Calculated properties

| compound | symmetry | functional | computed bandgap [eV] | experiment |
|---|---|---|---|---|
| Sn₂SF₂ | Imm2, #44 | DD-r2SCANH with spin-orbit coupling | 1.84 | - |
| Mn₂InAsTe | I4mm, #107 | r2SCAN+rVV10 | 0.57 | - |
| perovskite CaZrS3 | Pnma | HSE06 | 2.03 | - |
| Tl₂HfSe₃ | P2₁/m, #11 | r2SCAN | 0.90 | - |
| 2H-GaP | - | HSE06 | 2.13 | GaP (P63mc): band gap = 2.19 eV (nanostructure, film, 10 K, photoluminescence excitation) |
| CaNiF₆ | R3̄m, #166 | r2SCAN | 2.02 | - |
| Ba₂LaBiO₆ | P2₁/c, #14 | HSE06 | 3.54 | Ba2LaBiO6 (monoclinic double perovskite, C2/m): optical gap = 1.77 eV (powder, diffuse reflectance) |
| Ir2TiGa | Fm-3m | PBE | 0.00 | - |
| magnesite (MgCO3) | R-3c | HSE06 | 7.19 | - |
| RbOCN | Pbcm | G0W0 with spin-orbit coupling | 8.23 | - |
| Rh₆Si₂B | P6̄2m, #189 | r2SCAN | 0.00 | - |
| NaMgAs | P4/nmm, #129 | DD-r2SCANH with spin-orbit coupling | 2.29 | - |